TiZr2Se6 (P-31m) / GFN1-xTB (tight binding) (remark: doubtful: it relaxed to a cell whose proportions differ from the given one's by over 8%) / calculated energy gap: 0.00 eV
AlAu6La2 (P-3m1), uniaxial [0001] strain of +1.6% / OFR2 / density of states within about 0.2 eV of the Fermi energy: 0.445 states/eV per atom
ordered Mg0.5Hg0.5Se (I-42d) / DFT (PBEsol) / volume per atom: 27.4 Å³/atom
BeSiP2 (Amm2) / PET-OMat-S (machine-learned potential) / G_VRH: 61.65 GPa / modulus of elasticity (Hill average): 149.7 GPa / VRH Poisson's ratio: 0.215 / longitudinal sound velocity v_l (polycrystalline): 8.336 km/s / transverse wave speed c_T in a polycrystalline solid: 5.025 km/s / θ_D from elastic constants: 645.4 K
CoRbCs2O6 (Fm-3m) / rev-vdW-DF2 / ΔE_f: -0.94 eV per atom
Hf2TiWAlN5 (Imm2), uniaxial [010] strain of -1% / HLE17 / density of states within about 0.2 eV of the Fermi energy: 0.442 states/eV per atom
HfNi7 (P-6m2), +2.4% shear strain between [1-100] and [0001] / DFT (PBEsol) / total magnetic moment per atom: 0.15 μB/atom
Ta2Sn3Te10 (P-3m1) / HSE06+D3(BJ) / density of states within about 0.4 eV of the Fermi energy: 0.355 states/eV per atom
NbMo2S3Se3 (P3m1), -1% uniaxial strain along [1-100] / r²SCAN+rVV10 / density of states within about 0.2 eV of the Fermi energy: 0.301 states/eV per atom
Ga5As2Sb3 (I-4m2), +2.4% uniaxial strain along [110], other dimensions held / GAM / strain energy: 3.216 meV per atom / uniaxial stress (tension positive): 1.711 GPa
Ga3InAsSb3 (Amm2) / r2SCAN meta-GGA / cell length a: 4.336 Å / length of lattice vector b: 8.656 Å / unit-cell parameter c: 12.26 Å / D_calc: 5.516 g/cm³ / mean NN distance: 2.582 Å
SnMg6O8 (Fm-3m), +1.5% isotropic strain within the (001) plane / DFT (PBEsol) / volume per atom: 10.6 Å³/atom
Al7Co2Fe2 (C2/m) / rSCAN / density of states within about 0.4 eV of the Fermi energy: 0.379 states/eV per atom / spin polarisation near the Fermi level: -30.84 % / maximum spin magnetic moment on a single atom: 1.998 μB
HgV (R-3m) / r2SCAN meta-GGA (remark: not the ground state; doubtful: it relaxed to a cell whose proportions differ from the given one's by over 8%) / total magnetic moment per atom: 1.34 μB/atom
Bi3SbV4O16 (P2), +1.6% biaxial strain in (100), no Poisson relaxation / r2SCAN meta-GGA / strain energy: 2.941 meV per atom / average in-plane normal stress (+ tensile, − compressive): 2.513 GPa
YIn2As3 (I4/mmm) / HSE06 hybrid DFT / calculated energy gap: 0.00 eV
HfTe5 (Cmcm), +3% uniaxial strain along [001] / rev-vdW-DF2 / volume per atom: 33.8 Å³/atom; vs experiment: unstrained HfTe5 (Cmcm): volume 32.95 Å³/atom (diffraction)
Ti2InTe4 (P2/m) / r2SCAN meta-GGA / G_VRH: 17.25 GPa / modulus of elasticity (Hill average): 42.94 GPa / VRH Poisson's ratio: 0.245 / longitudinal sound velocity v_l (polycrystalline): 3.043 km/s / transverse wave speed c_T in a polycrystalline solid: 1.769 km/s / θ_D from elastic constants: 186.0 K
ZnBa3Se4 (R-3c), uniaxial [0001] strain of +1.6% / DFT (PBEsol) / median of the optical transition energies: 5.188 eV / strain energy: 1.331 meV per atom / uniaxial stress (tension positive): 0.900 GPa
MnPd2Ag (P4/mmm), at 16 GPa / r2SCAN meta-GGA / total magnetic moment per atom: 1.12 μB/atom
AlW4Ta5 (P4/mmm) / rVV10 / density of states within about 0.2 eV of the Fermi energy: 0.513 states/eV per atom
Ni2CoSi6 (I4/mmm) / DFT-LDA (remark: doubtful: it includes the strain energy of another functional's geometry) / ΔE_f: -0.54 eV per atom
Al2In2As3Sb (R3m) / PET-OMat-S (machine-learned potential) / elastic stiffness constant C44: 24.85 GPa / VRH Poisson's ratio: 0.277 / estimated Vickers hardness (empirical correlation): 3.984 GPa / longitudinal sound velocity v_l (polycrystalline): 4.282 km/s / transverse wave speed c_T in a polycrystalline solid: 2.376 km/s / θ_D from elastic constants: 259.5 K
GeH3Cl (Cmc2_1), -1% isotropic strain within the (001) plane / DFT-LDA / volume per atom: 13.4 Å³/atom